hexagonal InSc₃ (space group P6₃/mmc, No. 194) by vdW-DF-cx => volume 22.4 Å³/atom [expt.: volume 23.13 Å³/atom (diffraction)]
Al₄CoRu₂ (space group R-3m, No. 166) by r2SCAN => density of states within about 0.2 eV of the Fermi energy 0.491 states/eV per atom
Pt₄VMnHf₂ (space group Cmmm, No. 65) by HSE06 => E_f -1.01 eV atom⁻¹
SrScSb (space group I4/mmm) by revTPSS (remark: doubtful: it includes the strain energy of another functional's geometry) => E_f -0.87 eV atom⁻¹
CuTaHf (space group P4/nmm, No. 129) by revTPSS => theoretical energy gap 0.00 eV
SrSbBiO₆ (space group P312, No. 149) by HSE06+BSE => lowest direct exciton binding energy 0.918 eV, first bright exciton energy E_X 2.865 eV
InGa3AlN5 (space group Imm2) by PBEsol => harmonic average of the effective mass of holes over crystal directions 0.418 m_e, shear modulus (VRH average) 91.69 GPa, E_Hill 234.8 GPa, Poisson's ratio ν_H in the Hill approximation 0.280, Vickers hardness (empirical model) 13.85 GPa
AgNaTe (space group P4/nmm, No. 129) by LDA (remark: doubtful: it includes the strain energy of another functional's geometry) => E_f -0.48 eV atom⁻¹